First-principles data

crystal  space group  case  functional  remark  result  measured
As2 B1 Sb1  P-3m1  -  rev-vdW-DF2  -  N(E) within ~0.2 eV of EF 0.368 states/eV per atom  -
Hf1 O4 W1  Pmn2₁  -1.2% equibiaxial strain in (001)  WC  -  calculated electronic band gap 0.00 eV  -
YScBN3  P3m1  -  PBEsol  -  enthalpy of formation -0.73 eV/atom  -
Mn1 Se1 Te1 Zn1  R-3m  AFM stacking of FM (0001) layers  PBEsol  doubtful  V/N 21.1 Å³/atom  -
C1 N1 Zr2  C2/m  -2.4% axial strain along [010] at fixed cross-section  LDA  doubtful  strain energy 10.99 meV/atom  -
Sc5AlN6  C2/m  +2% biaxial strain in the (001) plane, other dimensions held  PBE  -  calculated electronic band gap 0.24 eV  -
cubic CsSnBr₃  Pm-3m  -1.2% equibiaxial strain in (111)  LDA  -  calculated electronic band gap 0.30 eV  -
Hf3 La4 O12  R-3  -  MACE-MPA-0 (machine-learned potential)  -  G_Hill 72.62 GPa; E_VRH 186.9 GPa; C11 289.9 GPa; C12 133.3 GPa; C13 92.25 GPa; C33 168.8 GPa  -
N6 Nb3 Ta2 Ti1  P3m1  +0.8% equibiaxial strain in (0001)  PET-MAD-S 1.6 (machine-learned potential)  -  V/N 10.8 Å³/atom  -
trigonal Se  P3₂21  -  r²SCAN+D3(BJ)  -  calculated electronic band gap 1.11 eV  band gap = 1.8 eV (grey (trigonal))
LaGaO3  I4/mcm  -  PBE  -  V/N 12.2 Å³/atom  LaGaO3 (Pnma): volume = 11.78 Å³/atom (diffraction)
face-centered cubic Mo  -  -  PET-OMAD-S (machine-learned potential)  -  V/N 15.5 Å³/atom  Mo (Im-3m): volume = 15.58 Å³/atom (diffraction)